DFT results

Formula, Space group, Case, Functional, Remark, Result, observed
tetragonal Ag₂MgSnS₄, "I4̄, no. 82", sulfur monovacancy, r2SCAN with HSE06 band edges, further charges may be stable, "zero-phonon line (ZPL) for electron capture at q = +1 1.41 eV; relaxation energy E_rel (electron capture, initial charge +1) 0.57 eV; mean phonon energy Eph for capture of an electron by the +1 charge state 24 meV; lower bound on the Huang–Rhys factor S for electron capture in charge state +1 23.9; classical barrier for nonradiative electron capture in the +1 charge state 0.30 eV; PL peak position for radiative electron capture by the +1 charge state 0.83 eV", -
monoclinic Ge₄Te₃S, "P2/c, no. 13", "(101̄) surface, outermost layer Ge₄Te₃S, subsurface Ge₄Te₃S", r2SCAN+rVV10, -, Δz of surface S (positive away from the slab center) -0.22 Å, -
hexagonal Ba₄Nb₂O₉, "P6₃/m, no. 176", -, r2SCAN, -, E_hull 0.0 meV/atom; crystal binding energy relative to isolated atoms 6.25 eV per atom; crystallographic density Dx 5.49 g/cm3, -
orthorhombic La₄PSe₃, "Cmmm, no. 65", "(201) surface, outermost layer La, subsurface La₂PSe₃", r2SCAN+rVV10, -, tensile surface stress τ averaged over in-plane directions 1.1 N/m, -
monoclinic CaInF₅, "C2/c, no. 15", magnesium substituting for indium, HSE06, further charges may be stable, (0/-1) defect level above the top of the valence band 1.82 eV; (0/-1) defect level below the bottom of the conduction band 5.55 eV, -
triclinic Ge₈Se₇S, "P1̄, no. 2", sulfur monovacancy, r2SCAN+rVV10 with HSE06 band edges, further charges may be stable, full width at half maximum of the emission band at room temperature for hole capture at charge -1 0.35 eV, -
tetragonal copper(I) tetrathiomolybdate (Cu₂MoS₄), "I4̄2m, no. 121", -, r2SCAN+rVV10, -, exfoliation energy per unit area 19.6 meV/Å²; layer exfoliation energy (ΔE_exf) 81 meV/atom; ionisation energy of the monolayer 5.92 eV; electron affinity (EA) of a single layer 4.55 eV, -
dolomite-type MnSn(BO₃)₂, -, "(011̄2) surface, outermost layer a half layer of O, subsurface a half layer of B₂O₂, a half layer of O and MnSn, from the bulk band edges", HSE06, -, EA 3.66 eV, -
AgCuCdSiSe4, I-4, self-trapped electron, r2SCAN, no self-trapped carrier was found, energy gain upon self-trapping 0.00 eV, -
Si2(CN2)N2, Aea2, interstitial N, r2SCAN with HSE06 band edges, -, (-2/-3) defect level above the top of the valence band 4.70 eV; (-2/-3) defect level below the bottom of the conduction band 1.07 eV, -
Sr2SeS, P4/mmm, "(001) surface, ending in SrS over SrSe, from the bulk band edges", HSE06, -, ionisation energy 4.85 eV, -
orthorhombic ScAlN₂, "Pmc2₁, no. 26", "aluminum monovacancy, Δμ at the growth limit of lowest defect ΔHf", r2SCAN with HSE06 band edges, -, defect formation energy of the +3 charge state for EF at the valence band edge 2.54 eV; defect formation energy of the +2 charge state for EF at the valence band edge 3.59 eV; defect formation energy of the +1 charge state for EF at the valence band edge 4.44 eV; defect formation energy of the 0 charge state for EF at the valence band edge 5.86 eV; defect formation energy of the -2 charge state for EF at the valence band edge 9.34 eV; defect formation energy of the -3 charge state for EF at the valence band edge 11.32 eV, -
Er2MgSe4, Fd-3m, interstitial Er, HSE06, further charges may be stable; 4f levels left out, (+3/+2) defect level above the top of the valence band 1.69 eV; (+3/+2) defect level below the bottom of the conduction band 0.50 eV; (+2/+1) defect level above the top of the valence band 2.11 eV; (+2/+1) defect level below the bottom of the conduction band 0.08 eV; (+1/0) defect level above the top of the valence band 2.15 eV; (+1/0) defect level below the bottom of the conduction band 0.03 eV, -
rhombohedral tin triphosphide (SnP₃), "R3̄m, no. 166", "(0001) surface, outermost layer Sn, subsurface 3 P", r2SCAN, -, E_surf 0.19 J m-2, -
monoclinic PuIBr, "C2/m, no. 12", -, r2SCAN+rVV10, -, formation energy -1.57 eV per atom, -
monoclinic iron monoxide (FeO), "C2/c, no. 15", -, r2SCAN+U, -, volume 10.3 Å3/atom, "FeO (R-3m): volume = 10.04 Å³/atom (12 K, diffraction)"
Heusler Zr₂TiAl, -, "(111) surface, outermost layer a half layer of Al, subsurface Zr", r2SCAN, -, sphere-integrated magnetisation of the outermost titanium atoms 1.48 μ_B, -
monoclinic BaSbF₆, "C2/m, no. 12", -, r2SCAN, -, Sb-site μ_spin magnitude (incl. SOC) 0.17 μ_B, -
cubic Y₄IrIn, "F4̄3m, no. 216", "(111) surface, outermost layer 3 Y, subsurface IrIn₃", r2SCAN, -, work function Φ 2.93 eV, -
tetragonal CdZnSn₂As₄, "I4̄, no. 82", "(001) surface, outermost layer a half layer of As, subsurface ZnSn and, on the other side, outermost layer a half layer of As, subsurface CdSn", r2SCAN+rVV10, -, surface energy γ̄ (mean of top and bottom surfaces) 0.80 J m-2; mean tensile surface stress averaged over in-plane directions 1.0 N/m, -
beta-gallia, "C2/m, no. 12", calcium substituting for gallium adjacent to a gallium monovacancy, HSE06, Ca_Ga–v_Ga(0) can rearrange into a lower defect; Ca_Ga–v_Ga can rearrange into a lower defect, (0/-1) defect level above the top of the valence band 1.67 eV; (0/-1) defect level below the bottom of the conduction band 2.52 eV, -
rhombohedral CoSn(BO₃)₂, "R3̄, no. 148", "(011̄2) surface, outermost layer a half layer of B₂O₂, subsurface 2 O", r2SCAN+U, -, tensile surface stress τ averaged over in-plane directions 1.3 N/m, -
zinc-blende InP, F-43m, Ti on In's site, r2SCAN+rVV10 with HSE06 band edges, -, number of unpaired electrons in the +1 charge state 0.00; number of unpaired electrons in the 0 charge state 1, -
Sr(AsF6)F, P-1, "(1-10) surface, ending in F over F and F", r2SCAN, -, theoretical Eg(surface) 4.71 eV, -
AgScS2, P-3m1, F on S's site, r2SCAN with HSE06 band edges, -, (+1/-1) defect level above the top of the valence band 1.75 eV; (+1/-1) defect level below the bottom of the conduction band 0.19 eV, -
tetragonal CoPt₈, "I4/mmm, no. 139", "(110) surface, outermost layer 3 Pt, subsurface CoPt₂", r2SCAN, -, Δz of surface Pt (positive away from the slab center) -0.05 Å, -
triclinic calcium metagermanate (CaGeO₃), "P1̄, no. 2", interstitial hydrogen atom, DD-RSH-CAM, -, (+1/-1) defect level above the top of the valence band 5.70 eV; (+1/-1) defect level below the bottom of the conduction band 1.57 eV, -
rhombohedral RhSiTe₃, "R3̄, no. 148", -, r2SCAN+rVV10, -, exfoliation energy per unit area 19.4 meV/Å²; layer exfoliation energy (ΔE_exf) 77 meV/atom; ionisation energy of the monolayer 5.14 eV, -
ZnMnHfS4, Imma, "(101) surface, ending in half a plane of Mn over Zn", r2SCAN, -, sphere-integrated magnetisation of the outermost manganese atoms 4.05 μ_B, -
tetragonal Ag₂CdSiSe₄, "I4̄2m, no. 121", -, r2SCAN+rVV10 with HSE06 band edges, -, p-type pinning energy E_pin(p) − E_VBM 0.19 eV; n-type doping limit below the CBM 0.55 eV, -
orthorhombic Rb₂Te₃, "Pnma, no. 62", "antimony substituting for tellurium, 4c position, (x, y, z) = (0.38, 0.25, 0.17), growth chemical potentials minimizing the defect's E_form", r2SCAN+rVV10 with HSE06 band edges, -, defect formation energy of the +1 charge state for EF at the valence band edge 0.46 eV; defect formation energy of the 0 charge state for EF at the valence band edge 0.61 eV; defect formation energy of the -1 charge state for EF at the valence band edge 1.57 eV, -
Sc3GaO6, R-3, Sm on Sc's site, r2SCAN with HSE06 band edges, -, full width at half maximum of the emission band at room temperature for electron capture at charge +1 0.67 eV, -